First-principles data

| crystal | space group | case | measured | method | remark | result |
|---|---|---|---|---|---|---|
| 1T-PdSe2 | P-3m1 | - | PdSe2 (distorted pyrite-type orthorhombic, Pbca): density = 6.77 g/cm³ | r²SCAN+D3(BJ) | - | lattice constant a 3.747 Å; lattice constant c 4.868 Å; density 7.415 g/cm³; mean distance to the nearest neighbour 2.521 Å |
| chalcopyrite ZnSnAs2 | I-42d | - | a = 5.851, c = 11.703 Å (experimental value quoted from earlier work), density = 5.53 g/cm³ (chalcopyrite, pycnometric) | DFT-r2SCAN | - | lattice constant a 5.864 Å; lattice constant c 11.77 Å; density 5.481 g/cm³; mean distance to the nearest neighbour 2.505 Å |
| Fe | Fm-3m | at p = 5 GPa | Fe (Im-3m) at ambient pressure: density = 7870 kg/m³ (at STP); Fe (γ, fcc, Fm-3m) at ambient pressure: a = 3.59 Å | DFT-r2SCAN | doubtful | lattice constant a 3.395 Å; density 9.482 g/cm³; mean distance to the nearest neighbour 2.400 Å; shortest distance from Fe to its first shell of neighbours 2.400 Å; longest distance from Fe to its first shell of neighbours 2.400 Å; change in volume -1.524 % |
| Ca2InSbO6 | C2/m | +1.6% biaxial strain in the (100) plane | - | DFT-r2SCAN | - | lattice constant a 9.678 Å; lattice constant b 5.739 Å; lattice constant c 5.712 Å; density 5.316 g/cm³; mean distance to the nearest neighbour 2.078 Å; shortest distance from O to its first shell of neighbours 1.987 Å |
| Ba3Lu4O9 | R3 | +0.75% axial strain in the [1-100] direction | unstrained Ba3Lu4O9 (R3): a = 6.03, c = 24.753 Å | DFT-r2SCAN | - | lattice constant a 6.029 Å; lattice constant c 24.84 Å; density 8.045 g/cm³; mean distance to the nearest neighbour 2.272 Å; shortest distance from Ba to its first shell of neighbours 2.690 Å; longest distance from Ba to its first shell of neighbours 2.765 Å |
| In4GaSb5 | Imm2 | +2.4% biaxial strain in the (001) plane | - | DFT-r2SCAN | - | lattice constant a 4.695 Å; lattice constant b 23.43 Å; lattice constant c 6.298 Å; density 5.452 g/cm³; mean distance to the nearest neighbour 2.789 Å; shortest distance from Sb to its first shell of neighbours 2.686 Å |
| PdIn2 | Fm-3m | - | - | DFT-r2SCAN | - | lattice constant a 6.406 Å; density 8.491 g/cm³; mean distance to the nearest neighbour 2.774 Å; mean distance from In to its 4 nearest neighbours 2.774 Å |
| ordered Mg0.5Cd0.5S0.5Se0.5 | Pmm2 | at p = 1.5 GPa | - | DFT-r2SCAN | - | lattice constant a 4.141 Å; lattice constant b 4.161 Å; lattice constant c 5.808 Å; density 4.111 g/cm³; mean distance to the nearest neighbour 2.490 Å; shortest distance from Mg to its first shell of neighbours 2.441 Å |
| Ge6SiC | R3m | -1% axial strain in the [0001] direction | - | DFT-r2SCAN | - | lattice constant a 3.828 Å; lattice constant c 37.03 Å; density 5.045 g/cm³; mean distance to the nearest neighbour 2.242 Å; shortest distance from Si to its first shell of neighbours 1.882 Å; longest distance from Si to its first shell of neighbours 1.882 Å |
| ZnGeO3 | Amm2 | - | - | DFT-r2SCAN | - | lattice constant a 3.005 Å; lattice constant b 5.567 Å; lattice constant c 8.483 Å; density 4.354 g/cm³; mean distance to the nearest neighbour 1.797 Å; shortest distance from Ge to its first shell of neighbours 1.722 Å |
| HfTi2Te6 | P-31m | -1% (0001) biaxial strain | - | r²SCAN+D3(BJ) | - | lattice constant a 6.602 Å; lattice constant c 6.654 Å; density 6.874 g/cm³; mean distance to the nearest neighbour 2.781 Å; shortest distance from Hf to its first shell of neighbours 2.840 Å; longest distance from Hf to its first shell of neighbours 2.840 Å |
| ordered Hg0.8Zn0.2S0.8Se0.2 | R3m | - | - | DFT-r2SCAN | - | lattice constant a 4.148 Å; lattice constant c 51.01 Å; density 7.045 g/cm³; mean distance to the nearest neighbour 2.500 Å |
| Y2GeO5 | Cmc21 | +1% (001) biaxial strain | unstrained Y2GeO5 (phase not stated): density = 4.83 g/cm³ | DFT-r2SCAN | - | lattice constant a 15.01 Å; lattice constant b 5.526 Å; lattice constant c 5.241 Å; density 5.050 g/cm³; mean distance to the nearest neighbour 1.966 Å; shortest distance from Y to its first shell of neighbours 2.185 Å |
| La2Zn2PSbO2 | P4mm | - | - | DFT-r2SCAN | - | lattice constant a 4.125 Å; lattice constant c 9.294 Å; density 6.230 g/cm³; mean distance to the nearest neighbour 2.469 Å; shortest distance from La to its first shell of neighbours 2.382 Å; longest distance from La to its first shell of neighbours 2.392 Å |
| Mg3MoP4 | Pmn21 | - | - | DFT-HSE06 | - | lattice constant a 8.135 Å; lattice constant b 7.070 Å; lattice constant c 6.561 Å; density 2.576 g/cm³; mean distance to the nearest neighbour 2.372 Å; shortest distance from Mg to its first shell of neighbours 2.536 Å |
| HfRh2Ga | I4/mmm | - | - | DFT-r2SCAN | - | lattice constant a 4.209 Å; lattice constant c 6.899 Å; density 12.33 g/cm³; mean distance to the nearest neighbour 2.721 Å |